| formula | symmetry | lab value | functional | cell volume per atom [Å^3/atom] |
|---|---|---|---|---|
| PdInF5 | C2221 | - | DFT-r2SCAN | 14.1 |
| Ti2SnO5 | C2/m | - | r2SCAN+rVV10 | 13.1 |
| hexagonal FeInO3 | P6_3/mmc | volume = 11.67 Å³/atom (296 K, diffraction) | r2SCANh | 11.7 |
| ZrRu2O5 | Pnma | - | DFT-r2SCAN | 10.4 |
| Cu5Se3 | P-3m1 | - | r2SCAN+rVV10 | 17.0 |
| FeHgSn2 | P-3m1 | - | DFT-r2SCAN | 22.8 |
| double perovskite LiLa2MoO6 | - | volume = 12.54 Å³/atom (295 K, diffraction) | DFT-HSE06 | 12.6 |
| CoGaAl | I4/mmm | - | DFT-r2SCAN | 14.8 |
| YRhWO6 | P2_1/c | - | DFT-r2SCAN | 11.8 |
| SbO(AsO4) | P212121 | volume = 14.04 Å³/atom (diffraction) | DFT-r2SCAN | 14.2 |
| BiZn2Mn2GaTe4 | R3m | - | r2SCAN+rVV10 | 29.9 |
| Ba4CuInBi4 | Pm | - | DFT-r2SCAN | 38.6 |